Within PET-OMAD-S (machine-learned potential), alpha-cristobalite SiO2 (under 3 GPa pressure) is found to have a cell volume per atom of 12.5 A^3/atom. As measured, SiO2 (P41212) at ambient pressure has a volume of 14.36 Å³/atom (301 K, diffraction).